La2PdAg3Sn4 (space group P-4m2) / r2SCAN / reflectance at 450 nm 49 % / reflectance at 550 nm 52 % / reflectance at 633 nm 55 % / reflectance at 650 nm 55 %
CeHBr2 (space group R3m) / r2SCAN+rVV10 shifted to the HSE06 gap / ordinary-ray index of refraction at a wavelength of 589 nm 1.92 / RI at 589 nm (along c) 1.86
Y2Au2Bi (space group P4/mbm) / r2SCAN+rVV10 / interband contribution to ε2 at 0.5 eV 35 / interband contribution to ε2 at 0.75 eV 39 / interband contribution to ε2 at 1 eV 41 / interband contribution to ε2 at 1.25 eV 32 / interband contribution to ε2 at 1.5 eV 28 / interband contribution to ε2 at 2 eV 20
LuFeB4 (space group Pbam) / r2SCAN / atomic volume 9 A^3/atom
Tl4PbI6 (space group Pbam) / r2SCAN+SOC / electronic band gap at the r2SCAN+SOC level 1.99 eV; vs experiment: band gap = 2.35 eV (295 K, optical absorption edge)
AgCuAl2S4 (space group I-42m) / r2SCAN / second-order elastic constant C11 106 GPa / second-order elastic constant C12 73.2 GPa / second-order elastic constant C13 66.6 GPa / second-order elastic constant C33 102 GPa / second-order elastic constant C44 34.8 GPa / second-order elastic constant C66 44.9 GPa
ZnGa2Al4 (space group R-3m) / r2SCAN / abs(CQ) for Ga 13.5 MHz / highest Ga NQR frequency 6.77 MHz
ordered In0.5Ga0.5AlO3 (space group C2/c) / r2SCAN+SOC / valence-band spin splitting 0.00 meV / coefficient α of the SOC-induced valence-band spin splitting 0.00 eV Å / spin splitting of the conduction band 0.00 meV / SOC-induced spin-splitting parameter α (conduction band) 0.00 eV Å